Calculated properties

formula & symmetry & system & measured & method & remark & result \\
\hline
Ga$_2$Ir$_2$Gd & I4/mmm & +2% axial strain in the [001] direction & - & PET-OMat-S (machine-learned potential) & without LO-TO splitting & highest-frequency Γ mode without LO–TO splitting 255 cm⁻¹ \\
Li$_6$Br$_2$I$_3$Cl & P1 & - & - & r2SCAN+D3(BJ) & doubtful: it includes the strain energy of another functional's geometry & E$_{form}$ -1.77 eV atom⁻¹ \\
PdGeF6 & R-3m & - & - & MS0 & doubtful: it relaxed to a cell whose proportions differ from the given one's by over 8% & directional harmonic mean hole mass ⟨1/m$_h$*⟩⁻¹ 2.614 m_0 \\
1T-TaSe$_2$ & P$\bar{3}$m1 & ε = +2% along [1$\bar{1}$00], all other strain components zero & unstrained TaSe2 (P63/mmc): band gap 0 eV (a metal, no gap) & r2SCAN+rVV10 & - & calculated E$_g$ 0.00 eV \\
Cu$_2$SrBaS$_2$F$_2$ & P4mm & [110], [001] shear strain component = +3.6% & - & r2SCAN & - & calculated smallest direct gap 2.029 eV \\
CuAg$_3$ & Pmm2 & - & - & HSE06 & - & transverse sound velocity v$_t$ of the polycrystalline aggregate 1.696 km s⁻¹; Debye characteristic temperature from elastic data 223.5 K \\
Ti$_2$In$_2$O$_7$ & C2/m & -2% (001) biaxial strain & - & r2SCAN & - & calculated smallest direct gap 3.756 eV \\
Zn$_2$Li$_2$Ca & I4/mmm & - & - & HSE06 & - & wavenumber of the lowest-lying optical phonon at the Brillouin zone centre (negative if imaginary) -69.28 cm⁻¹ \\
Na2Cd2SSe2 & C2/m & - & - & PET-OMAD-S (machine-learned potential) & - & E$_{form}$ -0.78 eV atom⁻¹ \\
CdTlNaS$_2$ & C2/m & - & - & PET-OMAD-S (machine-learned potential) & - & bulk modulus B 29 GPa \\
AlInPSb & Pmm2 & under 1 GPa pressure & - & r2SCAN & - & d$_{max}$ from Al to its first coordination shell 2.627 Å; change in cell volume -1.557 % \\
WCd$_2$MgO$_6$ & R3 & under 2.5 GPa pressure & - & MACE-MPA-0+D3(BJ) (machine-learned potential) & doubtful & V/N 11.7 Å3/atom \\
Ag$_7$Ir & Fm$\bar{3}$m & -1.5% (001) biaxial strain & - & WC & - & DOS within ~0.2 eV of E$_F$ 0.407 states/eV per atom \\
Mg6Ga3Si2Ge & C2 & -2.4% biaxial strain in the (001) plane, other dimensions held & - & r2SCAN & without LO-TO splitting & highest-frequency Γ mode without LO–TO splitting 373 cm⁻¹ \\
AuTi$_4$SiN$_2$ & P$\bar{6}$m2 & - & - & HSE06 & - & wavenumber of the lowest-lying optical phonon at the Brillouin zone centre (negative if imaginary) 83.51 cm⁻¹ \\
SrMg4Sc & F-43m & +1.6% uniaxial strain along [110] & - & BEEF-vdW & - & V/N 27.3 Å3/atom \\
Sc2HfVO & P4/mmm & - & - & CHGNet 0.3.0 (machine-learned potential) & not the ground state & V/N 17.7 Å3/atom \\
Ca2La4Pd5Pt & I4/mmm & - & - & HSE06 & - & DOS within ~0.4 eV of E$_F$ 0.479 states/eV per atom; energy relative to the composition-weighted average of CaLa$_2$Pd$_3$ and CaLa$_2$Pt$_3$ in their P4/mmm forms -9.676 meV atom⁻¹ \\
Pd$_3$Pt$_2$ & I4/mmm & - & - & HSE06 & - & DOS within ~0.2 eV of E$_F$ 1.330 states/eV per atom \\
Au2SiTe3 & Cmc21 & - & - & HSEsol & - & calculated E$_g$ 1.27 eV \\
ScRbGeBr$_6$ & P312 & - & - & HSE12 & - & calculated E$_g$ 4.24 eV \\
Ca$_2$BaAs$_2$ & P$\bar{3}$m1 & - & - & GLLB-SC & - & calculated smallest direct gap 3.164 eV \\
AlCu$_2$BSe$_4$ & I$\bar{4}$ & - & - & HSEsol & - & CBM effective mass 0.40 m_0 \\
LaCaAuAg & F-43m & - & - & HSE06 & - & c$_{44}$ 23.01 GPa; VRH Poisson's ratio 0.320; polycrystalline P-wave velocity 3.273 km s⁻¹; transverse sound velocity v$_t$ of the polycrystalline aggregate 1.685 km s⁻¹; Debye characteristic temperature from elastic data 189.1 K \\